Simulation summary

| formula | symmetry | case | theory | remark | volume [Å³ per atom] | measured |
|---|---|---|---|---|---|---|
| Cu | Fm-3m | - | DFT (PBEsol) | - | 11.2 | volume 11.81 Å³/atom (diffraction) |
| monoclinic LuGaO3 | No. 12 | - | DFT (PBE) | doubtful | 12.1 | - |
| monoclinic W3Nb | No. 10 | - | PET-OMAD-S (machine-learned potential) | - | 16.1 | - |
| orthorhombic MgGeO2 | No. 38 | pressure: 5 GPa | DFT-LDA | - | 10.8 | - |